Formula, Functional, Lattice constant a [Å], Unit-cell edge length b [Å], Cell parameter along the c axis [Å], lab value
orthorhombic PtSi, DFT (PBE), 5.659, 3.624, 5.995, "a = 5.577, b = 3.587, c = 5.916 Å (diffraction, on the paper's own axes)"